Computed values

δ′-NbN (space group P63/mmc), uniaxial [1-100] strain of +0.75% / MN15-L / density of electronic states g(E) within roughly 0.2 eV on either side of the Fermi level 0.187 states/eV per atom / average band velocity magnitude at EF 4.725 10⁵ m/s
rutile MoO2 (space group P42/mnm), strained +3.6% in shear between [110] and [001] / optB88-vdW / density of electronic states g(E) within roughly 0.2 eV on either side of the Fermi level 0.438 states/eV per atom / spin polarization near EF 36.28 % / maximum local spin moment 1.802 Bohr magnetons
tetragonal Pt2Si, uniaxial [001] strain of -2% / AM05 / density of electronic states g(E) within roughly 0.2 eV on either side of the Fermi level 0.298 states/eV per atom / average band velocity magnitude at EF 8.755 10⁵ m/s / ΔE vs. the undeformed cell 3.532 meV/atom / tension-positive uniaxial stress -3.603 GPa
V4CrFe (space group P4/mmm), (001)-plane biaxial strain: +1% / GGA-PBEsol / density of electronic states g(E) within roughly 0.2 eV on either side of the Fermi level 0.693 states/eV per atom / ΔE vs. the undeformed cell 3.188 meV/atom / mean in-plane stress σ∥ (positive = tensile) 4.289 GPa
YZrAu2Ge2 (space group P3m1) / AM05 / density of electronic states g(E) within roughly 0.2 eV on either side of the Fermi level 0.553 states/eV per atom
Zr2Cu2Ag2InAl (space group P-4m2) / optB88-vdW / density of electronic states g(E) within roughly 0.2 eV on either side of the Fermi level 0.364 states/eV per atom
delta-Al3Ni2 (space group P-3m1) / optB88-vdW / density of electronic states g(E) within roughly 0.2 eV on either side of the Fermi level 0.266 states/eV per atom
La4CuIn3 (space group Pmm2) / r2SCAN+D3(BJ) / density of electronic states g(E) within roughly 0.2 eV on either side of the Fermi level 0.819 states/eV per atom
CdSb2 (space group I4122), (110)-plane biaxial strain: -1.5% / optB86b-vdW / density of electronic states g(E) within roughly 0.2 eV on either side of the Fermi level 0.106 states/eV per atom
Lu2In2S (space group R-3m) / vdW-DF2 / density of electronic states g(E) within roughly 0.2 eV on either side of the Fermi level 0.601 states/eV per atom
Mn2CoGa (space group F-43m), +1.2% biaxial strain in the (001) plane / r²SCAN / density of electronic states g(E) within roughly 0.2 eV on either side of the Fermi level 0.265 states/eV per atom / average band velocity magnitude at EF 6.399 10⁵ m/s / spin polarization near EF 61.32 % / maximum local spin moment 3.678 Bohr magnetons / ΔE vs. the undeformed cell 0.975 meV/atom / mean in-plane stress σ∥ (positive = tensile) 0.910 GPa
AuPdAgIn (space group Pmmm) / rMS-RPBEl / density of electronic states g(E) within roughly 0.2 eV on either side of the Fermi level 0.412 states/eV per atom / average band velocity magnitude at EF 7.388 10⁵ m/s
NbZr3CN3 (space group Pmm2) / HSE (remark: doubtful: the k-mesh, or the interpolation on it, may be too coarse) / density of electronic states g(E) within roughly 0.2 eV on either side of the Fermi level 0.251 states/eV per atom
NiAgIn (space group F-43m) / MS2 / density of electronic states g(E) within roughly 0.2 eV on either side of the Fermi level 0.525 states/eV per atom / average band velocity magnitude at EF 7.567 10⁵ m/s
Na2Cu2ZrTe4 (space group C2/m) / rev-vdW-DF2 / density of electronic states g(E) within roughly 0.2 eV on either side of the Fermi level 0.144 states/eV per atom
YCu2Si2 (space group I4/mmm) / HSE / density of electronic states g(E) within roughly 0.2 eV on either side of the Fermi level 0.180 states/eV per atom
ZrV4W (space group F-43m) / TM / density of electronic states g(E) within roughly 0.2 eV on either side of the Fermi level 1.531 states/eV per atom
SrCuFeB2 (space group I-4m2) / DFT-LDA / density of electronic states g(E) within roughly 0.2 eV on either side of the Fermi level 0.659 states/eV per atom / maximum local spin moment 0.000 Bohr magnetons
BiCuO4 (space group Cmmm), (001)-plane biaxial strain: -0.5% / WC / density of electronic states g(E) within roughly 0.2 eV on either side of the Fermi level 0.398 states/eV per atom
IrCu2Ga (space group P4/mmm) / GGA-PBEsol / density of electronic states g(E) within roughly 0.2 eV on either side of the Fermi level 0.299 states/eV per atom / average band velocity magnitude at EF 6.035 10⁵ m/s / Voigt–Reuss–Hill shear modulus 81.89 GPa / E_VRH 216.9 GPa / C11 282.0 GPa / C12 193.4 GPa
CuAu2AsTe4 (space group I-42m) / TM / density of electronic states g(E) within roughly 0.2 eV on either side of the Fermi level 0.457 states/eV per atom
PtNiAgAl3 (space group P4mm) / SCAN / density of electronic states g(E) within roughly 0.2 eV on either side of the Fermi level 0.281 states/eV per atom
HgPbS (space group P3m1), at the lattice parameters of HgSnS / GGA-PBEsol / density of electronic states g(E) within roughly 0.2 eV on either side of the Fermi level 0.172 states/eV per atom / average band velocity magnitude at EF 6.822 10⁵ m/s
InSb3P2As2 (space group Cm) / GGA-PBEsol / density of electronic states g(E) within roughly 0.2 eV on either side of the Fermi level 0.294 states/eV per atom
TiCo2Sn (space group Fm-3m), on the lattice of HfCo2Sn / MS2 / density of electronic states g(E) within roughly 0.2 eV on either side of the Fermi level 0.244 states/eV per atom / average band velocity magnitude at EF 4.367 10⁵ m/s / spin polarization near EF 92.14 % / maximum local spin moment 1.202 Bohr magnetons; vs measured: unstrained TiCo2Sn (Fm-3m): ordered moment = 1.03 μB (for Co, Moment per Co)
BaTiP2 (space group R-3m) / r²SCAN / density of electronic states g(E) within roughly 0.2 eV on either side of the Fermi level 0.219 states/eV per atom / average band velocity magnitude at EF 4.900 10⁵ m/s
Ga3PSb2 (space group P3m1) / GGA-PBEsol / density of electronic states g(E) within roughly 0.2 eV on either side of the Fermi level 0.049 states/eV per atom
AgAuCuZn (space group Pmmm), at the lattice parameters of RhAuCuZn / DFT-LDA (remark: doubtful: it relaxed to a cell whose proportions differ from the given one's by over 8%) / density of electronic states g(E) within roughly 0.2 eV on either side of the Fermi level 0.264 states/eV per atom / average band velocity magnitude at EF 10.75 10⁵ m/s
Li2Cd2PBi (space group R3m) / PBEsol+D3 / density of electronic states g(E) within roughly 0.2 eV on either side of the Fermi level 0.051 states/eV per atom
Pd2Ni (space group I4/mmm), uniaxial [001] strain of +2% / vdW-DF-C09 / density of electronic states g(E) within roughly 0.2 eV on either side of the Fermi level 1.585 states/eV per atom / average band velocity magnitude at EF 2.720 10⁵ m/s / spin polarization near EF -72.41 % / maximum local spin moment 0.863 Bohr magnetons
MoRuNiAl (space group F-43m) / r2SCAN+rVV10 / density of electronic states g(E) within roughly 0.2 eV on either side of the Fermi level 0.962 states/eV per atom / average band velocity magnitude at EF 2.256 10⁵ m/s / spin polarization near EF -61.47 % / maximum local spin moment 0.641 Bohr magnetons
TiV2Mo (space group F-43m) / r²SCAN / density of electronic states g(E) within roughly 0.2 eV on either side of the Fermi level 1.720 states/eV per atom / average band velocity magnitude at EF 3.653 10⁵ m/s / directionally averaged bare plasma frequency 7.194 eV / direction-averaged resistivity scaling figure of merit (ρ0λ) 4.082 10⁻¹⁶ Ω m²